Simulation summary

GFN1-xTB (tight binding) run on monoclinic Pb5Se5Te (C2/m) finished: compression modulus = 64 GPa
PET-OMat-S (machine-learned potential) run on Mo2RhNi5 (Amm2) finished: softest optical mode frequency at q = 0 (negative if unstable) = 118.5 1/cm
GAM run on GdOCl (P4/nmm) finished: heat of formation = -2.8 eV per atom; vs observed: formation enthalpy -994.6 kJ/mol (powder, 298 K, oxide melt drop solution calorimetry)
rev-vdW-DF2 run on monoclinic LiCdI3 (C2/m) finished: calculated smallest valence-to-conduction band gap at the same k-point = 2.288 eV
HSE06 run on InTe-I, (100)-plane biaxial strain: -2.4% finished: V/N = 32 A^3/atom; vs observed: unstrained InTe (Fm-3m): volume 29.22 Å³/atom (diffraction)
WC run on chalcopyrite-type CuPN2 finished: conduction-band effective mass = 0.41 mₑ
r²SCAN+rVV10 run on Al2In4SbPAs4 (Cm) finished: V/N = 27 A^3/atom
PBEsol run on trigonal PdAu2In2 (P-3m1) finished: heat of formation = -0.2 eV per atom
PBEsol run on cubic RhCoHgAl (F-43m) (remark: doubtful) finished: largest single-site spin moment (m_max) = 0.227 μ_B
PBEsol run on monoclinic Cs2HgSe2 (C2/m) finished: V/N = 42 A^3/atom; vs observed: Cs2HgSe2 (Pbam): volume 39.83 Å³/atom (100 K, diffraction)
HSE06 run on orthorhombic CrBrI2 (Amm2) (remark: not the ground state) finished: largest single-site spin moment (m_max) = 3.144 μ_B
PET-OMat-S (machine-learned potential) run on LuPb (I41/amd) finished: V/N = 27 A^3/atom